GFN1-xTB (tight binding) predicts that HfSi4C5 (P3m1) has a lowest zone-center optical phonon frequency (negative if imaginary) of 55.49 1/cm.

DFT (PBE) predicts that orthorhombic ordered In0.5Ga0.5P0.5As0.5 (Pmm2, #25) has a unit-cell edge length a of 4.110 Å, a b lattice parameter of 4.138 Å, a unit-cell parameter c of 5.886 Å, a ρ of 4.817 g/cc and an average nearest-neighbour interatomic distance of 2.486 Å.

DFT (PBE) gives Ir3Ni5Ge2Si6 (Pm) (-2% biaxial strain in the (001) plane) a longest Ni–neighbour distance in the first coordination sphere of 3.027 Å and a strain along the (001) plane normal of 2.226 %.

DFT (PBE) predicts that tetragonal Rb3SbSe4 (I-42m, #121) has a volume of 48.6 Å^3/atom.

PBE+D3(BJ) gives monoclinic ordered Hf0.5Zr0.5Se2 (C2/m, #12) an enthalpy of formation of -1.34 eV atom⁻¹.

DFT (r2SCAN) gives trigonal ordered MoS0.5Te1.5 (P-3m1, #164) (remark: doubtful: the gap is so narrow that the bands may be crossed or inverted) a calculated direct band gap of 0.023 eV.

PET-OMAD-S (machine-learned potential) gives Hg5Se2Te3 (I-4m2) a bulk modulus K of 44 GPa.

DFT (PBE) gives tetragonal BaRhAgAs2 (I-4m2, #119) (+3% isotropic strain within the (001) plane) a unit-cell edge length a of 4.562 Å, a ρ of 7.183 g/cc, an average nearest-neighbour interatomic distance of 2.801 Å, a minimum first-shell distance around As of 2.613 Å, a longest As–neighbour distance in the first coordination sphere of 2.613 Å and a strain along the (001) plane normal of -5.421 %.

HSE06+D4 gives orthorhombic Ga3PAs2 (Imm2, #44) a calculated VBM–CBM gap of 1.48 eV.

PBE+rVV10L gives beta1-divanadium hydride (+2% isotropic strain within the (001) plane) a density of states within about 0.2 eV of the Fermi energy of 0.680 states/eV per atom and an average Fermi velocity of 3.526 10⁵ m/s.

Experimentally, unstrained Si2N2O (Cmc21) has a volume of 11.76 Å³/atom (diffraction). PET-MAD-S 1.6 (machine-learned potential) gives Si2N2O (Cmc21) (-0.8% biaxial strain in the (001) plane) a volume of 11.7 Å^3/atom.

SevenNet-l3i5 (machine-learned potential) predicts that LiLaTa2O6 (P4/mmm) has a lowest zone-center optical phonon frequency (negative if imaginary) of -190.8 1/cm.

SevenNet-l3i5 (machine-learned potential) gives hexagonal Sr2Sc2CAs2 (P-6m2, #187) a bulk modulus K of 62 GPa.

DFT (PBE) gives trigonal ordered Mg0.5Zn0.5Se (P3m1, #156) a calculated VBM–CBM gap of 1.57 eV.

DFT (PBEsol) gives a sheet of GeSnTe4 a calculated VBM–CBM gap of 0.00 eV.

DFT (PBEsol) predicts that orthorhombic PtAgCuNi (Pmmm, #47) (in the PtAgCuAl lattice) has an average nearest-neighbour interatomic distance of 2.636 Å and a Ni-site bond length averaged over the 12 nearest neighbours of 2.723 Å.